Computed values

CdI2-type vanadium diiodide in No. 164 | PBEsol+DMFT at 600 K, paramagnetic | highest DMFT-calculated instantaneous local moment along the quantization axis 3.13 μB | largest long-lived local moment along one axis in paramagnetic DMFT 3.0 μB | paramagnetic bandgap E_g calculated with DMFT 2.2 eV
Sc4OsSnBi2 in P4/mmm | r2SCAN | formation energy from the elements -0.50 eV/atom
Sn in P43212 | r2SCAN | V/N 31.0 Å^3/atom [expt.: Sn (I41/amd): volume = 27.06 Å³/atom (298 K, diffraction)]
Bi₃Br₃O₄Tl₂ in No. 123 | r2SCAN+rVV10 | formation energy from the elements -1.22 eV/atom